Simulation summary

[HSE] orthorhombic ordered Mg0.2Hg0.4Zn0.4Te in F222: atomic volume = 32.4 Å³ per atom
[r2SCAN+D3(BJ)] triclinic Hf4ZrTiS2Se10 in P1, ε_biax = +2% in the (001) plane: atomic volume = 25.0 Å³ per atom
[r²SCAN] tetragonal CaLiGa3 in I-4m2, -4.5% [100] uniaxial strain: atomic volume = 19.0 Å³ per atom
[GGA-PBEsol] tetragonal Cr3NiAl4 in P4/mmm: atomic volume = 13.0 Å³ per atom
[GGA-PBEsol] orthorhombic VAu2 in Immm (remark: not the ground state): atomic volume = 15.9 Å³ per atom [measured: VAu2 (Cmcm): volume 15.93 Å³/atom (diffraction)]
[GGA-PBEsol] monoclinic Pb5SnS6 in C2/m: atomic volume = 25.2 Å³ per atom
[rev-vdW-DF2] WSn2Se6 in P-6m2: atomic volume = 24.8 Å³ per atom
[GGA-PBEsol] trigonal ScAgS2 in P3m1: atomic volume = 20.1 Å³ per atom